Computed values

PBE0 gives rock salt CaTe a theoretical E_g^dir of 4.22 eV, a theoretical fundamental gap including spin–orbit effects of 2.68 eV, a crystal density of 4.29 g cm⁻³ and an energy relative to the most stable decomposition products of -965 meV per atom. When it is measured, the optical gap is 4.1 eV and the density is 4.33 g/cm³ (B1). r2SCAN+rVV10 gives Sn2Te3 (C2/m) a theoretical E_g^dir of 0.74 eV. HSE gives Al2Zn2S5 (P21) a theoretical E_g^dir of 4.30 eV. HSE predicts that ZrSe3 (P21/m) has a theoretical E_g^dir of 1.10 eV. r2SCAN0 predicts that Ba3BO3As (P63/mmc) has a theoretical E_g^dir of 3.29 eV, a theoretical fundamental gap including spin–orbit effects of 3.16 eV, a crystal density of 4.95 g cm⁻³ and an energy relative to the most stable decomposition products of -47 meV per atom. HSE predicts that Bi4SnPo7 (P-3m1) has a theoretical E_g^dir of 0.06 eV. HSE06+D3 gives AlBe2CuTe4 (I-42m) a theoretical E_g^dir of 2.38 eV, a crystal density of 5.42 g cm⁻³ and an energy relative to the most stable decomposition products of 21 meV per atom. HSE gives Mg2HgTe3 (Cc) a theoretical E_g^dir of 2.01 eV and a theoretical fundamental gap including spin–orbit effects of 1.73 eV.